Experimentally, unstrained C (diamond, Fd-3m) has a smallest direct gap of 7.02 eV (single crystal, 295 K, reflectance). We ran PBEsol on C (space group Fd-3m) (-0.5% biaxial strain in the (111) plane) and found that its calculated minimum direct energy gap is 5.474 eV.

Experimentally, unstrained ZnGeN2 (Pna21) has a band gap of 3.2 eV (powder, diffuse reflectance at room temperature). When ZnGeN2 (space group P3m1) (+1.5% biaxial strain in the (0001) plane) is calculated with HSE06, the calculated minimum direct energy gap is 0.370 eV.

When orthorhombic ordered Ga0.5Al0.5As0.5Sb0.5 (space group Pmm2) (-3% biaxial strain in the (001) plane, other dimensions held) is calculated with r2SCAN, the calculated minimum direct energy gap is 0.766 eV.

Experimentally, SiO2 (P42/mnm) has an optical gap of 8.75 eV (single crystal, 290 K, optical absorption threshold). We ran HSE06 on stishovite (SiO2) (space group P42/mnm) and found that its calculated minimum direct energy gap is 6.894 eV.

When CsAlO2 (space group Fd-3m) is calculated with PBE, the calculated minimum direct energy gap is 4.562 eV.

We ran r2SCAN on monoclinic ordered Cd0.75Hg0.25S0.25Te0.75 (space group Pm) (+1% biaxial strain in the (100) plane) and found that its calculated minimum direct energy gap is 0.246 eV.

We ran rev-vdW-DF2 on a sheet of Sn2SeS (on the lattice of Ge2SeS) and found that its calculated minimum direct energy gap is 1.317 eV.

When trigonal sodium gallate (space group P3m1) (on the lattice of CuGaO2) is calculated with r²SCAN+D4, the calculated minimum direct energy gap is 0.734 eV.

Measurements on unstrained LaAlO3 (perovskite, R-3c) find a band gap of 5.6 eV. We ran GW (G0W0 from PBE) on cubic lanthanum aluminate (+1.5% biaxial strain in the (111) plane) and found that its calculated minimum direct energy gap is 4.762 eV.

When monoclinic ordered Rb0.5K0.5LaS2 (space group C2/m) (on the lattice of RbKHo2S4) is calculated with HSE06, the calculated minimum direct energy gap is 3.290 eV.

Measurements on GaP0.5As0.5 (alloy, F-43m) find a smallest direct gap of 2.04 eV (polycrystal, 1e+17 carriers per cm³, 300 K, electroreflectance). We ran PBEsol on trigonal ordered GaP0.5As0.5 (space group P3m1) (+2.4% biaxial strain in the (0001) plane) and found that its calculated minimum direct energy gap is 0.477 eV.

When unstrained HgGa2S4 (I-4) is measured, the smallest direct gap is 2.84 eV. We ran HSE06@PBE on defect chalcopyrite mercury thiogallate (+1% uniaxial strain along [001]) and found that its calculated minimum direct energy gap is 2.678 eV.